DFT results

Ta3VIr2 (Fmm2, orthorhombic) by DFT-r2SCAN -> density 16.19 g/cm³, mean distance to the nearest neighbour 2.659 Å, lattice constant a 5.240 Å, lattice constant b 8.667 Å, lattice constant c 8.839 Å, mean distance from the Ir site to its 10 nearest neighbours 2.669 Å
K2CaPbI6 (Fm-3m, cubic) by DFT-r2SCAN -> mean electron mass 0.36 electron masses
Co3V4O6F6 (C2, monoclinic) by DFT-r2SCAN -> calculated gap between filled and empty bands at the mesh's k-points, which can be wider than the band gap (0 if under 0.1 eV) 0.35 eV
Ba3NbO5 (Immm, orthorhombic) by MACE-MPA-0 (machine-learned potential) -> energy of formation -2.74 eV per atom
Y3ScGeBiTe2 (Pm, monoclinic) by r²SCAN+SOC -> density of states within about 0.2 eV of the Fermi level 0.310 states/eV per atom
Ta8Co3NiAl12 (R-3m), at 5 GPa by DFT-r2SCAN -> density of states within about 0.4 eV of the Fermi level 0.681 states/eV per atom
ordered AlAs0.25Sb0.75 (R3m, rhombohedral) by DFT-PBEsol (remark: without LO-TO splitting) -> top optical phonon 353 cm⁻¹
Hf6Zn7 (R-3m, rhombohedral) by DFT-PBEsol -> density of states within about 0.4 eV of the Fermi level 0.835 states/eV per atom, shear modulus (Hill average) 60.98 GPa, Young's modulus (Hill average) 156.6 GPa, elastic constant C11 209.3 GPa, elastic constant C12 85.65 GPa, elastic constant C13 74.83 GPa
CuAu-ordered GaP0.5As0.5 by PET-OMat-S (machine-learned potential) -> volume 22.3 Å³ per atom
BaSrSbCl (R3m, rhombohedral) by SevenNet-0 (machine-learned potential) (remark: without LO-TO splitting) -> top optical phonon 165 cm⁻¹
GdPtAl4Ge2 (R-3m, rhombohedral) by DFT-PBEsol -> density 6.511 g/cm³, mean distance to the nearest neighbour 2.588 Å, lattice constant a 4.149 Å, lattice constant c 31.08 Å, mean distance from the Pt site to its 8 nearest neighbours 2.521 Å
Na2LiRhH6 (P-3m1, trigonal) by DFT (LDA) (remark: without LO-TO splitting) -> top optical phonon 1910 cm⁻¹
ordered Cd0.75Mg0.25S0.25Se0.75 (P3m1, trigonal) by HLE17 -> hole mass (harmonic mean over directions) 0.504 m_e
HgZn4SSe4 (I-4m2) by Stillinger-Weber (force field) -> volume 23.2 Å³ per atom
Ag7Zr6F31 (R-3, rhombohedral) by PET-OMat-S (machine-learned potential) -> volume 13.1 Å³ per atom [observed: volume 12.61 Å³/atom (diffraction)]
ReWSe4 (P-3m1, trigonal) by rev-vdW-DF2 -> volume 20.3 Å³ per atom
ordered Hg0.6Zn0.4Se (R3m, rhombohedral) by Stillinger-Weber (force field) -> shear modulus (Hill average) 21.92 GPa, Young's modulus (Hill average) 58.37 GPa, elastic constant C11 96.21 GPa, elastic constant C12 45.37 GPa, elastic constant C13 38.26 GPa, elastic constant C33 85.33 GPa
ordered Sc3Zr0.5Ti0.5 (Pmm2, orthorhombic) by DFT-PBEsol -> calculated band gap 0.00 eV
LiBa2AuAs2 (P-6m2, hexagonal) by DFT-PBEsol -> energy of formation -0.98 eV per atom
VPSe (Immm, orthorhombic) by MS0 -> density of states within about 0.2 eV of the Fermi level 0.418 states/eV per atom, spin polarisation near the Fermi level 18.55 %, largest spin moment on one atom 0.801 μB
AuAg4CuSn4 (Pm, monoclinic), under 1 GPa by DFT-PBEsol -> volume 20.4 Å³ per atom
Sc4PtNi2Al (R-3m, rhombohedral), biaxially strained by -1.5% in the (0001) plane, cell otherwise fixed by r²SCAN+SOC -> density of states within about 0.2 eV of the Fermi level 0.617 states/eV per atom
BaMgAg2Al (I-4m2, tetragonal), +0.5% uniaxial deformation along [110] by vdW-DF-cx -> density of states within about 0.2 eV of the Fermi level 0.550 states/eV per atom
Mg2Ta2O7 (C2/m, monoclinic) by M05-2X -> calculated smallest direct gap 9.085 eV
VAlF5 (Immm) by LAK -> largest spin moment on one atom 2.711 μB
Ca2Ir4ZnGa3 (P-4m2, tetragonal) by BLYP -> density of states within about 0.2 eV of the Fermi level 0.338 states/eV per atom
chalcopyrite CuAlS2, -0.5% (001) biaxial strain by DFT-HSE06 -> lattice constant a 5.304 Å, lattice constant c 10.53 Å, density 3.468 g/cm³, mean distance to the nearest neighbour 2.274 Å, shortest distance from Cu to its first shell of neighbours 2.326 Å, longest distance from Cu to its first shell of neighbours 2.326 Å [observed: unstrained CuAlS2 (I-42d): a = 5.323 Å, density 3.45 g/cm³]
RbKNaAs (P63mc, hexagonal) by DFT-PBEsol -> lowest optical phonon at the zone centre (negative if imaginary) 45.39 cm⁻¹, onset of strong absorption (10 per μm) 1.636 eV, reflectance at 589 nm 37.63 %, refractive index at 589 nm 2.674, extinction coefficient at 589 nm 1.911, refractive index at 193 nm 0.931
ordered Hf3Zr0.5Ti0.5N (P4/mmm, tetragonal) by r²SCAN+D3(BJ) -> volume 17.7 Å³ per atom
NbSnAs (P4/nmm, tetragonal), using the NbGeAs cell parameters by DFT-PBEsol -> calculated band gap 0.00 eV
ordered ZrTa1.5Nb0.5N (P4mm, tetragonal) by PET-OMat-S (machine-learned potential) -> volume 15.5 Å³ per atom
ordered InP0.4Sb0.6 (Immm, orthorhombic) by DFT-PBEsol -> energy of formation 0.02 eV per atom